With DFT (PBEsol), we obtain for the strontium iron aluminum selenide SrFeAlSe₄ in P4/nbm, tetragonal a volume of 26 Å3/atom.
With r2SCAN+D3(BJ)-ATM, we obtain for Sc₅SeS₄ in R-3m, rhombohedral a volume of 18 Å3/atom.
Calculations on CS₂ in Pbcn, orthorhombic (pressure: 0.5 GPa) with rVV10 yield a volume of 24 Å3/atom.
With PET-OMAD-S (machine-learned potential), we obtain for delta-AuSn in P63/mmc (-1.5% uniaxial strain along [0001]) a volume of 22 Å3/atom. Experimentally, unstrained AuSn (P63/mmc) has a volume of 22.35 Å³/atom (diffraction).
With MACE-MPA-0 (machine-learned potential), we obtain for the hafnium indium telluride Hf₂InTe₄ in P2/m, monoclinic a volume of 34 Å3/atom.
With rVV10, we obtain for the Mg-Zr-Al compound Mg₃Zr₄Al in P4/mmm, tetragonal a volume of 21 Å3/atom.
With DFT (PBEsol), we obtain for the Ru-Pt-Co-Al compound RuPtCoAl₃ in P4mm, tetragonal (+1.5% isotropic strain within the (001) plane) a volume of 13 Å3/atom.
Calculations on the Ca-Co-Ni-Sn compound CaCoNiSn₂ in I-4m2, tetragonal with r2SCAN meta-GGA yield a volume of 20 Å3/atom.
Calculations on Pt₃TeSe₅ in R3, rhombohedral with r2SCAN+D3(BJ) yield a volume of 21 Å3/atom.
Calculations on the Fe-In compound Fe₂In₃ in P-3m1, trigonal (-1% isotropic strain within the (0001) plane) with DFT (PBEsol) yield a volume of 18 Å3/atom.
Calculations on C₁₂H₂₄MnN₆O₂S₄ in P2₁/c, monoclinic (pressure: 4 GPa) with rVV10 (remark: doubtful: the cell isn't fully relaxed) yield a volume of 9 Å3/atom. In the lab, C12H24MnN6O2S4 (P21/c) at ambient pressure shows a volume of 10.80 Å³/atom (200 K, diffraction).
With HISS, we obtain for the strontium manganese zinc antimonide SrMnZnSb in P4/nmm, tetragonal (remark: not the ground state; doubtful: it relaxed to a cell whose proportions differ from the given one's by over 8%) a volume of 28 Å3/atom.
Calculations on K₂CN₂ in I4/mmm, tetragonal with r2SCAN meta-GGA yield a volume of 24 Å3/atom.
Calculations on rock-salt YN in Fm-3m (-1% biaxial strain in the (111) plane) with DFT (PBEsol) yield a volume of 14 Å3/atom. As measured, unstrained YN (Fm-3m) has a volume of 14.50 Å³/atom (diffraction).
With MACE-MPA-0 (machine-learned potential), we obtain for the lead nickel oxide Pb₃NiO₄ in R-3c, rhombohedral a volume of 17 Å3/atom.
With DFT (PBEsol), we obtain for MgLi₂SiS₄ in Ama2, orthorhombic a volume of 20 Å3/atom.